We ran r²SCAN on In1 O3 Sc1 in R32, #155 (+1% biaxial strain parallel to (0001)) and found that its calculated electronic band gap is 3.4 eV. When SnGe in I-4m2 is calculated with GGA-PBE, the mean atomic volume is 24 Å^3/atom. We ran GGA-PBEsol on Au1 Fe1 V2 in P4/mmm, #123 (under 16 GPa) and found that its D(E) averaged from about 0.2 eV below to about 0.2 eV above E<sub>F</sub> is 1.310 states/eV per atom, its Fermi velocity averaged over the Fermi surface is 2.635 10⁵ m/s, its spin polarization near the Fermi level is 9.32 % and its highest spin moment of any atom is 0.772 μ_B. We ran r²SCAN on Ge1 Hf1 O4 in I4<sub>1</sub>/a, #88 (under 20 GPa) and found that its electron effective mass is 0.84 m_0. When Al3 B5 N8 in Pmm2, #25 (under 0.5 GPa) is calculated with rev-vdW-DF2 (remark: doubtful), the electron effective mass is 0.79 m_0. When Nb1 O8 Ti3 in Pmm2, #25 (+3% biaxial strain parallel to (100)) is calculated with r²SCAN, the mean atomic volume is 18 Å^3/atom. We ran GGA-PBE on SrSc2NbO6 in R32 and found that its mean atomic volume is 13 Å^3/atom. We ran WC on L10 TiGa ((001) biaxial strain, ε<sub>∥</sub> = +2.4%, ε<sub>⊥</sub> = 0) and found that its calculated electronic band gap is 0.0 eV. When Mg1 O3 Sn1 in C2/m, #12 is calculated with GGA-PBE, the D<sub>calc</sub> is 5.152 g/cm3, the mean distance to the closest neighbouring atom is 2.023 Å, the unit cell dimension a is 11.58 Å, the length of lattice vector b is 3.219 Å, the unit-cell edge length c is 6.930 Å and the β (conventional cell) is 107.6 °. We ran r2SCAN+rVV10 on S2 Se2 Sn1 Ti1 in P2/m, #10 (-3% biaxial strain parallel to (100)) and found that its D(E) averaged from about 0.2 eV below to about 0.2 eV above E<sub>F</sub> is 0.160 states/eV per atom. We ran r²SCAN on Au1 Sb2 Sn2 in C222, #21 and found that its first-shell Sb bond distance (max.) is 3.105 Å. We ran GGA-PBE on O8 Si3 Sn1 in C2, #5 and found that its calculated electronic band gap is 3.0 eV. We ran PBE+U on Gd1 Ni1 Sn1 in Pnma, #62 and found that its mean atomic volume is 21 Å^3/atom. When it is measured, the volume is 20.76 Å³/atom (diffraction). We ran GGA-PBE on Au1 In1 O1 in Cmme, #67 (remark: without LO-TO splitting) and found that its highest phonon wavenumber at q = 0 (without LO–TO splitting) is 519 cm⁻¹. We ran GGA-PBE on SnSi2 in P-3m1 and found that its calculated electronic band gap is 0.0 eV. When Al1 Pd1 in Pnma, #62 is calculated with AM05, the calculated electronic band gap is 0.0 eV.